First-principles data

PBEsol run on Hf₂ZnMgO₆ (R3, no. 146), in the unit cell of MgZnGe₂O₆ finished: bulk elastic modulus = 298 GPa
PET-OMAD-S (machine-learned potential) run on VMo4Si10 (I4/mmm) finished: bulk elastic modulus = 196 GPa
SevenNet-0 (machine-learned potential) run on cesium silver iron chloride (P4/mmm, no. 123) finished: bulk elastic modulus = 23 GPa
GFN1-xTB (tight binding) run on MoW₂NbSe₈ (Pmm2, no. 25) finished: bulk elastic modulus = 52 GPa
SevenNet-0+D3(BJ) (machine-learned potential) run on SnCsI₂Br (Imma, no. 74), atomic ordering with Imma symmetry finished: bulk elastic modulus = 18 GPa
PBE run on NbHfO₄ (C2/m, no. 12) finished: bulk elastic modulus = 176 GPa
PBE run on zinc-blende Sn₀.₅Ge₀.₅ finished: bulk elastic modulus = 44 GPa
MACE-MPA-0 (machine-learned potential) run on NbSi6C7 (R3m) finished: bulk elastic modulus = 204 GPa
revPBE run on WZ aluminum arsenide finished: bulk elastic modulus = 64 GPa [observed: AlAs (F-43m): bulk modulus 74 GPa (X-ray diffraction in a diamond anvil cell)]
SevenNet-l3i5+D3(BJ) (machine-learned potential) run on Cd2AsBr (R3m) (remark: doubtful: the cell is unstable against strain in DFT) finished: bulk elastic modulus = 30 GPa
LDA run on zinc-blende ZnS (F-43m) finished: bulk elastic modulus = 86 GPa [observed: bulk modulus 76.5 GPa (sphalerite, isothermal)]
SevenNet-l3i5 (machine-learned potential) run on HfSi₃C₂Ge₂ (Pm, no. 6) finished: bulk elastic modulus = 117 GPa
SevenNet-l3i5 (machine-learned potential) run on CdHgV4O8 (F-43m) (remark: not the ground state) finished: bulk elastic modulus = 154 GPa
rev-vdW-DF2 run on yttrium dialuminide (Fd3̄m, no. 227) finished: bulk elastic modulus = 80 GPa [observed: bulk modulus 80 GPa]
PBE run on SnTiSr₂O₆ (P4/mmm, no. 123), in the unit cell of Ba₂TiSnO₆ finished: bulk elastic modulus = 120 GPa
PBE+D3(BJ) run on ordered AlP₀.₂₅As₀.₇₅ (Cm, no. 8) finished: bulk elastic modulus = 77 GPa
PET-MAD-S 1.6 (machine-learned potential) run on NbHfCSi (R3m, no. 160) finished: bulk elastic modulus = 167 GPa
PET-OMat-S (machine-learned potential) run on cesium cadmium chloride (R3m, no. 160), in the unit cell of CsGeCl₃ finished: bulk elastic modulus = 15 GPa
optB88-vdW run on Pd (Fm-3m) finished: bulk elastic modulus = 171 GPa [observed: bulk modulus 180.8 GPa (300 K)]
LDA run on half-Heusler AlLiGe finished: bulk elastic modulus = 63 GPa
rVV10 run on scacchite (MnCl2) (R-3m) (remark: not the ground state) finished: bulk elastic modulus = 26 GPa [observed: bulk modulus 17.8 GPa]
MACE-MPA-0 (machine-learned potential) run on InB₂AlN₄ (P3m1, no. 156) finished: bulk elastic modulus = 213 GPa
PET-OMAD-S (machine-learned potential) run on MoVTaC₂ (R3m, no. 160) finished: bulk elastic modulus = 258 GPa
r²SCAN+rVV10 run on brucite-type H₂FeO₂ finished: bulk elastic modulus = 62 GPa
PBEsol run on Al₂CS (P3m1, no. 156) finished: bulk elastic modulus = 97 GPa
PBEsol run on ordered Sc₀.₅In₀.₅N (R3̄m, no. 166) finished: bulk elastic modulus = 196 GPa
PET-OMAD-S (machine-learned potential) run on ordered Sn₁.₅Si₁.₅N₄ (R3, no. 146) finished: bulk elastic modulus = 173 GPa
SevenNet-l3i5 (machine-learned potential) run on CsTlI3 (Pm-3m) finished: bulk elastic modulus = 13 GPa
r2SCAN run on rock-salt GaAs (Fm-3m) finished: bulk elastic modulus = 81 GPa [observed: GaAs (cubic, F-43m): bulk modulus 75 GPa]
PBE run on NaCl-type yttrium antimonide finished: bulk elastic modulus = 60 GPa [observed: bulk modulus 66 GPa (NaCl type)]
MACE-MPA-0 (machine-learned potential) run on TiAl₂BaO₆ (P4/mmm, no. 123) finished: bulk elastic modulus = 171 GPa
SevenNet-0 (machine-learned potential) run on Co₃Fe₃O₈ (R3̄m, no. 166) finished: bulk elastic modulus = 56 GPa